Task: estimate the LDA result for Pb$_{3}$Ge$_{2}$ (R$\bar{3}$m).
Answer: energy of formation 0.23 eV per atom

Q: What does PBE give for NbVCSn (Pmm2) (at a pressure of 10 GPa)?
A: The density of states within about 0.2 eV of the Fermi level is 0.592 states/eV per atom.

Experiment gives TiO2 (anatase, I41/amd) a hole mass of 0.8 m_e.
Q: What does r2SCAN give for TiO2-II (Pbcn)?
A: The hole mass (harmonic mean over directions) is 1.536 m_e.

Q: What does WC give for rock-salt SrTe?
A: The mean electron mass is 0.33 electron masses.

Q: What does PW91 give for wurtzite MgO (P63mc) (at 3 GPa)?
A: The mean electron mass is 0.36 electron masses.

Q: What does HSE06 give for Cs$_{2}$LiCoF$_{6}$ (R$\bar{3}$m) ((0001) in-plane biaxial strain of +2%)?
A: The calculated band gap is 3.94 eV.

Task: estimate the PBEsol result for MnCd$_{2}$Al (Fm$\bar{3}$m).
Answer: density of states within about 0.2 eV of the Fermi level 0.596 states/eV per atom, mean Fermi velocity 4.560 10⁵ m/s, spin polarisation near the Fermi level -47.59 % and largest spin moment on one atom 3.368 μB

Q: What does PBEsol give for PbSnSSe (R3m)?
A: The shear modulus (Hill average) is 32.17 GPa, the Young's modulus (Hill average) is 81.27 GPa, the elastic constant C11 is 97.72 GPa, the elastic constant C12 is 29.15 GPa, the elastic constant C13 is 44.50 GPa and the elastic constant C33 is 82.60 GPa.

Task: estimate the PBE result for WMoO6 (Amm2) (at 1.5 GPa) (remark: doubtful).
Answer: hole mass (harmonic mean over directions) 1.771 m_e

Task: estimate the PET-MAD-S 1.6 (machine-learned potential) result for Al$_{3}$NPAs (Imm2).
Answer: lowest optical phonon at the zone centre (negative if imaginary) 116.4 cm⁻¹

Q: What does r2SCAN give for WVO$_{4}$ (Cmmm) (ferromagnetic (110) sheets with alternating magnetization)?
A: The calculated band gap is 0.00 eV.

Q: What does PBEsol give for Cd3Hg3SSe5 (P3m1) (remark: without LO-TO splitting)?
A: The top optical phonon is 257 cm⁻¹.

Experimentally, PbSnO3 (Fd-3m) has a band gap of 2.8 eV (powder, UV-vis diffuse reflectance).
Task: estimate the GW (G0W0@PBE) result for cubic perovskite PbSnO$_{3}$ (Pm$\bar{3}$m).
Answer: calculated smallest direct gap 3.314 eV

Task: estimate the PBEsol result for CuAlO$_{2}$ (R$\bar{3}$m) (same cell size and shape as CuRhO$_{2}$).
Answer: calculated smallest direct gap 2.353 eV

Q: What does r2SCAN give for fluorite-type NiSi$_{2}$ (uniaxially strained by +3% along [001], zero transverse strain)?
A: The lowest optical phonon at the zone centre (negative if imaginary) is 294.2 cm⁻¹.

Experiment gives Co2FeAl (Fm-3m) a saturation moment per atom of 1.317 μB.
Task: estimate the vdW-DF-cx result for full-Heusler Co$_{2}$FeAl.
Answer: net moment 1.24 μB per atom